DFT results

With PBE+D3(BJ), we obtain for ordered Ta0.5Nb0.5O2 (P-3m1, trigonal) a computed band gap of 0.00 eV.
With HSE06@PBE, we obtain for Mg4S2SeTe (P3m1, trigonal) (-3% biaxial strain in the (0001) plane) a computed band gap of 1.82 eV.
With PBEsol, we obtain for SnO2 (P3221) (on the lattice of TiO2) a computed band gap of 1.94 eV. In the lab, unstrained SnO2 (tetragonal) shows a band gap of 3.6 eV (bulk value).
With RPBE, we obtain for Os2TiHfAs2 (Amm2, orthorhombic) a computed band gap of 0.00 eV.
Calculations on a sheet of Sb2SeTe2 (+1.6% biaxial strain in its plane) with HSE06@PBE yield a computed band gap of 1.08 eV.
With PBE0@PBE, we obtain for Lu2GaAlO6 (Cm) a computed band gap of 6.02 eV.
Calculations on CaCu2O2 (I41/amd) (-0.8% uniaxial strain along [110]) with r2SCAN yield a computed band gap of 1.69 eV.
Calculations on K2TaNbO6 (Fm-3m) with GW (G0W0 from PBE) yield a computed band gap of 2.93 eV. As measured, KTa0.5Nb0.5O3 (alloy) has a band gap of 3.6 eV.
Calculations on Mo3VS7Se (Cm) (at 4 GPa) with GFN1-xTB (tight binding) yield a computed band gap of 0.00 eV.
Calculations on P (Cmce) (+2.4% biaxial strain in the (010) plane, other dimensions held) with PBE+D4 yield a computed band gap of 0.00 eV. Experiment gives unstrained P (orthorhombic layered black phosphorus, Cmce) a band gap of 0.3 eV (electrical measurements).
Calculations on NaRbH2O2 (Pm, monoclinic) (-3% uniaxial strain along [001], other dimensions held) with PBE yield a computed band gap of 2.52 eV.
Calculations on ordered Hf0.375Ti0.625Si (Pmm2, orthorhombic) (at 20 GPa) with r²SCAN+rVV10 yield a computed band gap of 0.00 eV.
Calculations on MgAl2ZrO6 (R32) (at 1.5 GPa) with HSE06@PBE yield a computed band gap of 5.63 eV.
Calculations on Al3AgNa2O6 (C2/m, monoclinic) (C2/m order with 56% unlike pairs) with r²SCANh yield a computed band gap of 3.76 eV.
With rSCAN, we obtain for PdPt7GeSi7 (Pm, monoclinic) a computed band gap of 0.00 eV.
With r2SCAN, we obtain for CaSnZnO3 (P4mm) a computed band gap of 0.47 eV.
With optB88-vdW+U, we obtain for HfSeO4 (P2/m, monoclinic) (at 7.5 GPa) a computed band gap of 1.01 eV.
With LDA, we obtain for Ti3Nb2N5 (I4/mmm, tetragonal) a computed band gap of 0.00 eV.
With PBEsol0, we obtain for ordered InSb0.25As0.75 (P-43m, cubic) (remark: doubtful: the run may have ended in a false, metastable or unconverged electronic or spin state) a computed band gap of 0.00 eV.
With PBE, we obtain for CaZnSeTe (R3m) (at 1.5 GPa) a computed band gap of 0.86 eV.
Calculations on ordered Hf0.5Zr0.5O2 (P-4m2, tetragonal) with GW (G0W0 from PBE) yield a computed band gap of 5.92 eV.
With PBE, we obtain for AsAlO3 (R3m) (at 6 GPa) a computed band gap of 3.64 eV.
Calculations on ordered Mo0.25W0.75 (Ama2, orthorhombic) with r2SCAN yield a computed band gap of 0.00 eV.
With HSE06@PBE, we obtain for MgBe3O4 (I-42m, tetragonal) a computed band gap of 7.47 eV.